When ZnInAl₂As₃Se (space group Pm) is calculated with HSE, the computed band gap is 1.75 eV.

In experiments on SbSiTe3 (R-3), the band gap is 0.6 eV (powder, optical absorption edge). When SbSiTe₃ (space group R-3) is calculated with r²SCAN+D4, the computed band gap is 0.77 eV.

As measured, PdS (P42/m) has a band gap of 1.6 eV. We ran HSE on vysotskite (PdS) (space group P42/m) and found that its computed band gap is 0.88 eV.

When Sr₆La₂Al₄O₁₅ (space group Cc) is calculated with HSE, the computed band gap is 5.58 eV.

As measured, MgNb2O6 (Pbcn) has an optical gap of 4.2 eV (single crystal, 15 K, optical absorption edge). When MgNb2O6 (space group P42/mnm) is calculated with HSE, the computed band gap is 3.58 eV.

When Ba₄Zr₃TeO₁₂ (space group Im-3m) is calculated with HSE, the computed band gap is 2.76 eV.

We ran r²SCAN+rVV10 on RhIrSe3 (space group R-3) and found that its computed band gap is 0.24 eV.

We ran r²SCAN+rVV10 on TiNbTe (space group P4/nmm) and found that its computed band gap is 0.00 eV.

We ran r²SCAN+rVV10 on LiIrTe (space group P63/mmc) and found that its computed band gap is 0.00 eV.

When Tm3Pt4 (space group R-3) is calculated with r²SCAN (remark: 4f levels left out), the computed band gap is 0.00 eV.

We ran r²SCAN+rVV10 on ReIr2 (space group P63/mmc) and found that its computed band gap is 0.00 eV.

We ran HSE on MgZnGeO₄ (space group Imma) and found that its computed band gap is 4.05 eV.

When CuAuO₃ (space group Cc) is calculated with HSE, the computed band gap is 1.78 eV.

In the lab, As2S3 (amorphous) shows an optical gap of 2.26 eV (298 K, photon energy where absorption coefficient is 100 cm-1). When As₂S₃ (space group P6₃) is calculated with HSE, the computed band gap is 2.17 eV.

We ran HSE on Be₃MoN₄ (space group P-43m) and found that its computed band gap is 3.79 eV.

When YAlTeO₆ (space group P312) is calculated with HSE, the computed band gap is 5.50 eV.

When PbSnPoTe (space group R3m) is calculated with HSE (remark: without spin-orbit coupling), the computed band gap is 0.53 eV.

When SrLaYSe₄ (space group I2₁2₁2₁) is calculated with HSE, the computed band gap is 2.50 eV.

We ran HSE on CuPt-ordered Ga₀.₅Al₀.₅As and found that its computed band gap is 1.72 eV.

We ran r²SCAN+rVV10 on BiCuTe (space group Pnma) and found that its computed band gap is 0.00 eV.

We ran HSE on Er2HfS5 (space group C2/m) (remark: 4f levels left out) and found that its computed band gap is 2.22 eV.

We ran r²SCAN on Pr3Os4Al12 (space group P63/mmc) (remark: 4f levels left out) and found that its computed band gap is 0.00 eV.

We ran r²SCAN on ThRuP₈ (space group P-31c) and found that its computed band gap is 0.52 eV.

When PdS2 (Pbca) is measured, the band gap is 0.7 eV. We ran optB86b-vdW on 1T-PdS₂ (space group P-3m1) and found that its computed band gap is 0.00 eV.